Computed values

## Au<sub>2</sub>FeMn<sub>5</sub>N<sub>2</sub> in No. 139
PET-OMat-S (machine-learned potential) results
average volume per atom: 12.4 Å³ per atom

## NbZrSe<sub>4</sub> in No. 10, +3% uniaxial strain parallel to [001]
r²SCAN+rVV10 results
average volume per atom: 24.1 Å³ per atom

## Ti<sub>3</sub>PbO<sub>7</sub> in No. 11, -3% uniaxial strain parallel to [010]
GFN1-xTB (tight binding) results
average volume per atom: 10.6 Å³ per atom

## MoV<sub>3</sub>Nb<sub>2</sub> in No. 166, (0001) plane strained biaxially by -2%
PET-OMAD-S (machine-learned potential) results
average volume per atom: 14.9 Å³ per atom

## In4AlP4Sb in Imm2
DFT-r2SCAN results
average volume per atom: 26.2 Å³ per atom

## AsS in No. 36, at 4.5 GPa
r²SCAN+D3(BJ) results
average volume per atom: 18.7 Å³ per atom
experiment: AsS (P21/c) at ambient pressure: volume 24.99 Å³/atom (293 K, diffraction)

## Hf5TaAg2 in P-4m2, +2.4% uniaxial strain along [001]
DFT-PBEsol results
average volume per atom: 19.7 Å³ per atom

## face-centered cubic Au, (111) plane strained biaxially by -1.5%
DFT (LDA) results
average volume per atom: 16.4 Å³ per atom
experiment: unstrained Au (Fm-3m): volume 16.88 Å³/atom (293 K, diffraction)

## CH<sub>3</sub>Br in No. 14
rVV10 results
average volume per atom: 13.3 Å³ per atom

## CuTi<sub>2</sub> in No. 227
SevenNet-l3i5 (machine-learned potential) results
average volume per atom: 15.6 Å³ per atom

## K2CaMnV2O8 in P-3m1
DFT-PBEsol results
average volume per atom: 13.5 Å³ per atom

## C<sub>18</sub>H<sub>4</sub>F<sub>4</sub>N<sub>4</sub>S<sub>4</sub> in No. 2, at 1 GPa
r²SCAN+D3(BJ) results
average volume per atom: 11.3 Å³ per atom
experiment: C18H4F4N4S4 (P-1) at ambient pressure: volume 12.15 Å³/atom (93 K, diffraction)

## NbTa<sub>2</sub>HfC<sub>3</sub> in No. 160
DFT-PBEsol results
average volume per atom: 12.5 Å³ per atom

## BiNaBaS<sub>3</sub> in No. 11
DFT-r2SCAN results
average volume per atom: 27.1 Å³ per atom

## Ta2NbSbO10 in Pm, +4.5% biaxial strain in the (010) plane
DFT-PBEsol results
average volume per atom: 18.2 Å³ per atom

## intermetallic Ni2AgPb in Fm-3m
MACE-MPA-0 (machine-learned potential) results
average volume per atom: 15.7 Å³ per atom

## Ag<sub>7</sub>Ge in No. 225
PET-OMAD-S (machine-learned potential) results
average volume per atom: 16.7 Å³ per atom

## Al<sub>3</sub>Ga<sub>5</sub>TeSe<sub>7</sub> in No. 156, (0001) plane strained biaxially by -2.25%
rev-vdW-DF2 results
average volume per atom: 24.9 Å³ per atom

## Cu2AlGaSSe3 in P1
DFT-HSE06 results
average volume per atom: 21.2 Å³ per atom

## UPtGa5 in P4/mmm
MS0 results
average volume per atom: 17.6 Å³ per atom

## La3Au2Si4 in C2/m
SevenNet-0 (machine-learned potential) results
average volume per atom: 22.8 Å³ per atom

## Ga<sub>4</sub>Pb<sub>4</sub>GeS<sub>12</sub> in No. 114
DFT-r2SCAN results
average volume per atom: 24.1 Å³ per atom
experiment: volume 23.43 Å³/atom (293 K, diffraction)

## Cd<sub>5</sub>PbSe<sub>4</sub>Te<sub>2</sub> in No. 156
PET-OMat-S (machine-learned potential) results
average volume per atom: 33.7 Å³ per atom

## Ba<sub>5</sub>As<sub>3</sub> in No. 193
MACE-MPA-0 (machine-learned potential) results
average volume per atom: 38.1 Å³ per atom